Sr4Ru3O10 in Cmce
functional: r²SCAN
V/N: 12.8 A^3/atom
experimental value: volume 12.87 Å³/atom (diffraction)

Fe7Co4Ga in P-1, (12-1) surface
functional: r²SCAN
WF: 4.82 eV

Dy2PdGe in P21/m, (11-2) surface
functional: r²SCAN
WF: 3.67 eV

Zr8N5 in R-3m
functional: the RPA on formation and cohesion (on r2SCAN's orbitals)
remark: from hcp Zr
compound formation energy from RPA total energies: -1.45 eV atom⁻¹

Hf2Si in I4/mcm
functional: r²SCAN
shear modulus: 109 GPa
E: 263 GPa

GaSiO$_{3}$ in P-31m
functional: HSE06
calculated minimum direct energy gap: 5.44 eV
calculated band gap including spin-orbit coupling: 5.44 eV

CaY2Te4 in P2/m
functional: r²SCAN
theoretical density: 4.95 g/cm³
decomposition energy (negative if stable): 11 meV atom⁻¹
cohesive energy per atom: 4.52 eV atom⁻¹

Cr8O21 in P-1
functional: r2SCAN+U
net magnetic moment μ: 0.00 Bohr magnetons per atom